| compound | symmetry | case | observed | functional | remark | result |
|---|---|---|---|---|---|---|
| Ag2K3 | C2/c | - | - | DFT-r2SCAN | - | B_0 11 GPa |
| Zn2CdHgS4 | R3m | temperature: 300 | - | Boltzmann equation in PET-MAD, on a structure that the potential relaxed and DFT didn't | - | orientationally averaged κ_ph at T = 300 K from the BTE with MLIP force constants 1.45 W/m·K; average lattice thermal conductivity without isotope scattering at 300 K from the Boltzmann transport equation with a machine-learned interatomic potential 1.48 W/m·K; mean frequency-normalised phonon linewidth at 300 K from MLIP-based Boltzmann transport 5.60 %; off-diagonal share of the lattice thermal conductivity at 300 K in an MLIP-based BTE calculation 8.83 %; relative contribution of four-phonon processes to the scattering of heat-carrying modes at 300 K, from the Boltzmann transport equation with a machine-learned potential 19.6 %; phonon mean-free-path at a normalised accumulated thermal conductivity of 0.5 at 300 K (Peierls–Boltzmann equation, ML interatomic potential) 8.6 nm |
| SnGeS2 | Pmc2_1 | - | - | DFT-HSE06 | - | computed direct band gap 1.74 eV |
| SnPb3Ra4 | Pmm2 | - | - | DFT-r2SCAN | - | B_0 25 GPa |
| strontium scandate | Cmcm | - | - | DFT-r2SCAN | - | pressure derivative of the average refractive index (dn/dP) 0.85 10⁻³ per GPa; maximum stress-optic coefficient 4.43 per TPa; maximum M_2 (longitudinal acoustic mode) 0.41 10⁻¹⁵ s³/kg; maximum Brillouin figure of merit n⁷p²/(ρv) 47.3 10⁻⁹ m² s/kg |
| beta-moly disilicide | P6_222 | - | MoSi2 (I4/mmm): volume 13.42 Å³/atom (diffraction) | DFT-r2SCAN | - | V/N 13.3 Å³ per atom |
| NiMg4O5 | C2/m | - | - | r²SCAN+U | - | enthalpy of formation -2.69 eV/atom |
| Sn3Te2Se | Pnma | - | - | DFT-r2SCAN | - | enthalpy of formation -0.31 eV/atom |
| W4Se5S3 | R3m | - | - | r²SCAN+rVV10, harmonic | - | lowest Γ-point optical phonon frequency (r2SCAN, negative if imaginary) 110 1/cm; highest Γ-point phonon frequency without LO-TO splitting (r2SCAN) 410 1/cm; minimum r2SCAN phonon frequency at cell-doubling zone-boundary points (negative if imaginary) 22 1/cm; phonon ω_min (r2SCAN, negative if imaginary, else 0) 0 1/cm; maximum phonon energy ħω_max (r²SCAN) 410 1/cm; ⟨ω_ph⟩ (r2SCAN) 224 1/cm |
| BeZr3SiB4 | P-6 | - | - | DFT-r2SCAN | - | magnetic moment per atom 0.00 Bohr magnetons per atom |
| Nb12Li11O36 | P1 | - | - | DFT-r2SCAN | the magnetic order is undecided | site magnetic moment (max.) 0.75 μB; magnetization 0.02 T; lowest energy among non-FM spin configurations, referenced to FM 0.0 meV per magnetic atom |
| VO2(M1) | P21/c | - | highest zone-centre phonon 710 cm⁻¹ (low-temperature phase, infrared-active, E perpendicular to a_m, infrared spectroscopy) | r²SCAN+U | without LO-TO splitting | highest optical phonon frequency at Γ 820 1/cm |
| LiNa2K6Sb3Se6S6 | Fmm2 | - | - | r²SCAN+rVV10 | - | enthalpy of formation -1.01 eV/atom |
| SnThNSeI (103) surface | P4/nmm | - | - | DFT-r2SCAN | - | E_surf 0.42 J m-2 |
| InKP2 | P2_1 | - | - | r²SCAN+rVV10 | - | magnetic moment per atom 0.00 Bohr magnetons per atom |
| In11Li4Sb | I4/mmm | - | - | r²SCAN+rVV10 | - | V/N 22.9 Å³ per atom |
| Cd2Ni3TeO8 | P4332 | temperature: 300 | - | Boltzmann equation in PET-OMat, on a structure that the potential relaxed and DFT didn't | - | mean frequency-normalised phonon linewidth at 300 K from MLIP-based Boltzmann transport 2.20 %; off-diagonal share of the lattice thermal conductivity at 300 K in an MLIP-based BTE calculation 8.00 %; relative contribution of four-phonon processes to the scattering of heat-carrying modes at 300 K, from the Boltzmann transport equation with a machine-learned potential 5.0 %; phonon mean-free-path at a normalised accumulated thermal conductivity of 0.5 at 300 K (Peierls–Boltzmann equation, ML interatomic potential) 89.9 nm |
| Ba4Bi2Te | I-42d | (301) surface | - | r²SCAN+rVV10 | - | E_surf 0.64 J m-2 |
| ZnKAs | P6_3/mmc | wavelength: 630, thickness: 600, diameter: 10, bias: 0.5, gap: HSE06, bands: semilocal | - | AMSET (on r²SCAN's bands) | - | μ_e in the photodiode 573.6 cm²/(V s); μ_p in the photodiode 118.8 cm²/(V s) |
| Mo2Nb2C3 | I4/mmm | - | - | DFT-r2SCAN | - | V/N 11.9 Å³ per atom |
| cadmium(II) telluride | - | - | electronic permittivity 7.2 (cubic) | DFT-r2SCAN | - | optical dielectric constant calculated with r2SCAN 7.46 |
| Co2VTaNaSb3 | P3m1 | - | - | DFT-r2SCAN | - | magnetic moment per atom 0.00 Bohr magnetons per atom |
| Ni2Ag3NaO6 | R-3c | temperature: 600, bands: hse06, carriers: electrons, doping: 19 | - | perturbation theory (r²SCAN) | - | high-frequency dielectric constant ε_∞ used in the AMSET calculation 13.5 |
| AlGaCa2O5 | Ima2 | - | - | r²SCAN, for one domain at 0 K | - | magnitude of d_33 along [001] 2.9 pC/N |